Cs2O6PdTe (P-3m1) / DFT-r2SCAN / volume 19.2 Å³ per atom
As5HfLa4 (I4) / DFT-PBEsol / density of states within about 0.4 eV of the Fermi level 0.267 states/eV per atom
Al2AsIn2Sb3 (Pm), neutral missing Sb atom (site 2 of 3), 32-atom simulation cell / OFR2 / computed widest gap near the Fermi level 0.256 eV / computed gap between filled and empty levels 0.000 eV
ZrPd2O6 (P-31m) / r2SCAN+D3(BJ) (remark: doubtful) / electron effective mass 0.85 electron masses
TiCu2Al3 (Pm), neutral Cu vacancy (11-fold site), 24-atom cell / DFT-HSE06 / density of states within about 0.4 eV of the Fermi level 0.330 states/eV per atom
Ca5Cu2Cd (Fmmm), La substituting for Ca (9-fold site), 1 in 20 / DFT-HSE06 / density of states within about 0.4 eV of the Fermi level 0.594 states/eV per atom
Au (gold) (C2/m), (110)-oriented surface, 9.9 Å thick film / DFT (LDA) (remark: doubtful) / work function 5.68 eV; vs experiment: Au (fcc, Fm-3m): work function = 5.37 eV ((110) face)
PdTi5 (P4/mmm) / HSE12s / computed band gap 0.00 eV
CoCu(11-20) slab (R-3m), 7.4 Å thick film / MEAM (force field) / surface energy 1.74 J/m²
Cu4FeSSe3 (Cm) / DFT-r2SCAN / magnetic moment 0.44 μB per atom
Ge3Sn(110) slab (I-42d), film thickness: 10.4 Å, termination: H / r2SCAN+D3(BJ)+SOC / computed smallest direct gap 1.098 eV
Au5Hf (C2/m) / TM (remark: doubtful: it includes the strain energy of another functional's geometry) / formation energy -0.26 eV per atom
Ca5MgSe6 (P-62m) / DFT-r2SCAN (remark: doubtful: the cell and its end members may not have kept one structure) / energy of mixing from MgSe and CaSe in the P63mc structure 25.59 meV/atom
BPd6Y2 (P4/mmm), neutral missing Y atom, 36-atom cell, chemical potentials of the pure elements / DFT-r2SCAN / formation energy 3.22 eV
CsI5Rb4(11-20) slab (R-3m), 10.4 Å thick film / DFT (LDA) / ionization energy 5.42 eV
D022 NbPd3 (I4/mmm), Al substituting for Pd (site 2 of 2), 1 in 27 / DFT-r2SCAN / density of states within about 0.4 eV of the Fermi level 0.522 states/eV per atom
MoCo5 (P-62m), (10-10) surface, 11.3 Å film / DFT-HSE06 / density of states within about 0.2 eV of the Fermi level 0.336 states/eV per atom / spin polarisation near the Fermi level 15.57 % / largest spin moment on one atom 2.097 μB
Cl5CrFLa (I4mm) / DFT-r2SCAN / largest spin moment on one atom 2.562 μB
SrPtZn (Pnma), (010) surface, 8.9 Å film / r2SCAN+SOC / surface energy 0.94 J/m²
RuS (ruthenium monosulfide) (P4/nmm), two-dimensional (2D) nanosheet, 4 layers thick / r2SCAN+rVV10+SOC / cleavage energy 0.49 J/m²
Au3Ge4La2Pd (P-4m2) / DFT-r2SCAN / density of states within about 0.4 eV of the Fermi level 0.416 states/eV per atom
GeSi6Sn3 (Cm), Bi replacing Si (site 3 of 6), substitution level 1/18 / r2SCAN+D3(BJ) / substitution energy 0.58 eV
GeO2 (Pnma), (100) surface, 4.8 Å film / HSE12 / electron affinity 3.80 eV
HfB12 (hafnium dodecaboride) (Fm-3m) / r2SCAN+rVV10 / computed band gap 0.00 eV